At the DFT-PBEsol level, cubic Np3Tl (Pm-3m) shows an average volume per atom of 23.1 A^3/atom. Experiment gives it a volume of 26.16 Å³/atom (diffraction).

According to DFT-PBEsol, tetragonal YTa4Mn5 (P4/mmm) has an average volume per atom of 14.7 A^3/atom.

According to DFT-PBEsol, tetragonal Pb2TiO3F2 (P4/nmm) has an average volume per atom of 14.1 A^3/atom.

At the MACE-MPA-0+D3(BJ) (machine-learned potential) level, monoclinic Mg2CdZnO4 (Pm) (uniaxial [100] strain of -0.8%) shows an average volume per atom of 12.9 A^3/atom.

According to r2SCANh, rhombohedral LiTaO3 (R-3c) has an average volume per atom of 10.6 A^3/atom. In experiments on LiTaO3 (R3c), the volume is 10.56 Å³/atom (diffraction).

At the DFT-PBEsol level, rhombohedral TiAlCu3 (R-3m) (ordered R-3m structure with 37% unlike-atom pairs) shows an average volume per atom of 13.1 A^3/atom.

According to PET-MAD-S 1.6+D3(BJ) (machine-learned potential), KRb3Li4Te4 (I4mm) (-1% biaxial strain in the (001) plane) has an average volume per atom of 30.4 A^3/atom.

At the DFT-PBEsol level, hexagonal Zr5CdPb3 (P6_3/mcm) (biaxially strained by +0.5% in the (0001) plane) shows an average volume per atom of 22.1 A^3/atom.

At the OFR2 level, ε-Pu (Im-3m) (remark: not the ground state) shows an average volume per atom of 25.2 A^3/atom. Measurements on Pu (P21/m) find a volume of 20.04 Å³/atom (diffraction).

According to EAM (force field), B11 TiAg (P4/nmm) has an average volume per atom of 17.7 A^3/atom. In experiments on TiAg (P4/mmm), the volume is 17.17 Å³/atom (diffraction).

According to DFT-HSE06, tetragonal IrAl8 (I4/mmm) (pressure: 10 GPa) has an average volume per atom of 14.3 A^3/atom.

At the r2SCAN+D3(BJ) level, monoclinic C10H8I2N2Pt (C2/c) (pressure: 2 GPa) shows an average volume per atom of 11.5 A^3/atom. As measured, C10H8I2N2Pt (C2/c) at ambient pressure has a volume of 13.24 Å³/atom (295 K, diffraction).

At the rMS-RPBEl level, cubic Cu6PbO8 (Fm-3m) (pressure: 6 GPa) shows an average volume per atom of 13.0 A^3/atom.

At the DFT-HSE06 level, LiYbTe2 (Imma) shows an average volume per atom of 27.4 A^3/atom.

According to SevenNet-0 (machine-learned potential), cubic FeIr2Ge (Fm-3m) has an average volume per atom of 14.1 A^3/atom.

At the DFT-r2SCAN level, orthorhombic SrCaPd2O6 (Amm2) (uniaxial [010] strain of -2.4%) shows an average volume per atom of 11.7 A^3/atom.

According to MACE-MPA-0+D3(BJ) (machine-learned potential), tetragonal NaHg2GaS4 (I-42m) (biaxially strained by +0.75% in the (001) plane) has an average volume per atom of 24.2 A^3/atom.

According to DFT-PBEsol, tetragonal Ca3W2N6 (I4/mmm) has an average volume per atom of 13.4 A^3/atom.

At the DFT-PBEsol level, Mo3MnSn2C2 (P3m1) shows an average volume per atom of 13.8 A^3/atom.

At the PET-MAD-S 1.6 (machine-learned potential) level, orthorhombic La2Rh2PdGa3 (Amm2) shows an average volume per atom of 20.5 A^3/atom.

At the SevenNet-0 (machine-learned potential) level, tetragonal Mg4GaIn5 (P4/mmm) shows an average volume per atom of 23.7 A^3/atom.

At the PET-OMAD-S (machine-learned potential) level, cubic Y3ScIn4 (Im-3m) shows an average volume per atom of 24.6 A^3/atom.

According to DFT-PBEsol, KErO2 (R-3m) (-0.8% uniaxial strain along [0001]) (remark: doubtful: the cells may be in different spin or electronic states, so their differences needn't come from the stated change) has an average volume per atom of 15.5 A^3/atom. Experimentally, unstrained KErO2 (R-3m) has a volume of 15.78 Å³/atom (diffraction).

At the DFT-r2SCAN level, tetragonal V8Co (I4/mmm) shows an average volume per atom of 12.8 A^3/atom.

At the MACE-MPA-0 (machine-learned potential) level, cubic TaMn2Ga (Fm-3m) shows an average volume per atom of 13.8 A^3/atom.

At the BLYP level, HfCuIn (P-62m) shows an average volume per atom of 19.3 A^3/atom.

At the DFT-r2SCAN level, monoclinic Cu2CaSiSSe3 (Cm) shows an average volume per atom of 22.0 A^3/atom.

At the BEEF-vdW level, LuSbO4 (I41/a) shows an average volume per atom of 12.7 A^3/atom.

According to DFT-r2SCAN, Zr4N5 (C2/m) has an average volume per atom of 13.2 A^3/atom.

At the DFT-r2SCAN level, orthorhombic LaSeI (Pnma) (remark: doubtful: the result may have an error that comes from the set-up or the analysis) shows an average volume per atom of 42.4 A^3/atom.

At the PET-OMAD-S (machine-learned potential) level, ZrPd6Ga (Amm2) (+0.5% biaxial strain in the (001) plane) shows an average volume per atom of 15.1 A^3/atom.

According to r2SCAN+rVV10, orthorhombic ScHfAu4Si2 (Amm2) has an average volume per atom of 17.2 A^3/atom.